Computed values

| compound | space group | case | functional | remark | result | lab value |
|---|---|---|---|---|---|---|
| InS (indium monosulfide) | - | 2D form, -1.6% in-plane uniaxial strain perpendicular to the shortest lattice vector | PBEsol+D3(BJ) | - | electron band mass 0.24 m_0 | - |
| BaSrHf2O6 | R3m | - | GGA-PBE | doubtful: it includes the strain energy of another functional's geometry | formation enthalpy -3.32 eV/atom | - |
| In2CS | R3m | +1% biaxial strain in the (0001) plane | PET-OMat-S (machine-learned potential) | - | V/N 21.8 Å^3/atom | - |
| CdIn2S4 | I-4 | - | GGA-PBEsol | - | calculated Eg (direct) 1.458 eV | CdIn2S4 (Fd-3m): smallest direct gap = 2.47 eV (300 K, photovoltaic effect) |
| Ba2TiSnO6 | P4/mmm, tetragonal | - | GGA-PBE | - | calculated VBM–CBM gap 2.16 eV | - |
| Fe4SbAs | P4mm | - | PET-OMat-S (machine-learned potential) | - | stiffness matrix element C44 11.44 GPa | - |
| Na3H6TaO7 | R3, rhombohedral | - | DFT-LDA | - | calculated Eg (direct) 4.446 eV | - |
| ZrTaGe2 | Pmmm, orthorhombic | - | GGA-PBE | - | density 9.554 g/cc; average nearest-neighbor distance ⟨dNN⟩ 2.714 Å; a-axis length 3.798 Å; b 3.879 Å; c 4.925 Å; mean distance between the germanium site and the 4 closest atoms 2.714 Å | - |
| AgW2O6 | Fm-3m, cubic | - | GGA-PBEsol | - | density of states N(E) averaged over approximately EF ± 0.2 eV 0.155 states/eV per atom | - |
| GaAlO3 | R-3 | - | PBE+D3(BJ) | doubtful: it includes the strain energy of another functional's geometry | formation enthalpy -2.46 eV/atom | - |
| geikielite (magnesium titanate) | R-3, rhombohedral | - | DFT-LDA | - | calculated Eg (direct) 3.613 eV | band gap = 3.7 eV (geikielite) |
| NaBiTi2O6 (sodium bismuth titanate) | C2/m, monoclinic | ε_biax = +1% in the (100) plane | GGA-PBE | - | strain energy 1.199 meV/atom; direction-averaged in-plane stress σip (positive for tension) 1.400 GPa | - |
| Zr7V | P-6m2 | - | PET-OMat-S (machine-learned potential) | - | stiffness matrix element C44 27.52 GPa; Poisson's ratio (Hill) 0.392; polycrystalline longitudinal elastic wave velocity vl 4.368 km s⁻¹; transverse wave speed cT in a polycrystalline solid 1.838 km s⁻¹; θD from elastic constants 219.6 K | - |
| ordered Ge0.5Sn0.5S2 | - | 2D form | PBE+D3(BJ) | - | electron affinity (EA) 5.78 eV | - |
| Hf3ZrTa2N6 | C2 | -1.2% uniaxial strain along [001] | GGA-PBE | - | a-axis length 9.278 Å; b 5.369 Å; c 6.234 Å; density 13.09 g/cc; average nearest-neighbor distance ⟨dNN⟩ 2.216 Å; shortest Hf–neighbor distance in the first coordination shell 2.230 Å | - |
| K2SeBr6 (potassium hexabromoselenate) | Fm-3m, cubic | uniaxial [110] strain of +0.5% | r²SCAN | - | density 3.654 g/cc; average nearest-neighbor distance ⟨dNN⟩ 2.829 Å; shortest K–neighbor distance in the first coordination shell 3.707 Å; longest K–neighbour distance in the first coordination sphere 3.728 Å; mean transverse normal strain -0.145 % | - |
| ordered W0.5Mo0.5S1.5Te0.5 | Imm2, orthorhombic | ε_biax = -2.25% in the (010) plane | MACE-MPA-0+D3(BJ) (machine-learned potential) | - | V/N 18.9 Å^3/atom | - |
| AuAg9InSn | P4mm, tetragonal | uniaxial [001] strain of +1% | GGA-PBEsol | - | density of states N(E) averaged over approximately EF ± 0.4 eV 0.286 states/eV per atom; strain energy 0.199 meV/atom; σ (uniaxial, tension positive) 0.192 GPa | - |
| HfZr3O8 | Amm2 | at 10 GPa | WC | - | electron band mass 0.77 m_0 | - |
| Sc2O3 | P-421c | - | GGA-PBEsol | - | V/N 14.2 Å^3/atom | Sc2O3 (Ia-3): volume = 11.80 Å³/atom (diffraction) |
| RhNiAl2 | P4/mmm, tetragonal | external pressure of 3 GPa | GGA-PBE | - | V/N 12.6 Å^3/atom | - |
| Hf2Pd | I4/mmm | - | GGA-PBEsol | - | V/N 18.8 Å^3/atom | volume = 19.48 Å³/atom (diffraction) |
| PbGe2SiO8 | C2, monoclinic | uniaxial [100] strain of +0.5% | GGA-PBE | - | longest Si–neighbour distance in the first coordination sphere 1.649 Å; mean transverse normal strain -0.080 % | - |
| Mg3SeTe2 | Imm2, orthorhombic | - | PET-MAD-S 1.6 (machine-learned potential) | - | lowest Γ-point phonon frequency excluding acoustic modes (imaginary reported as negative) 52.37 cm⁻¹ | - |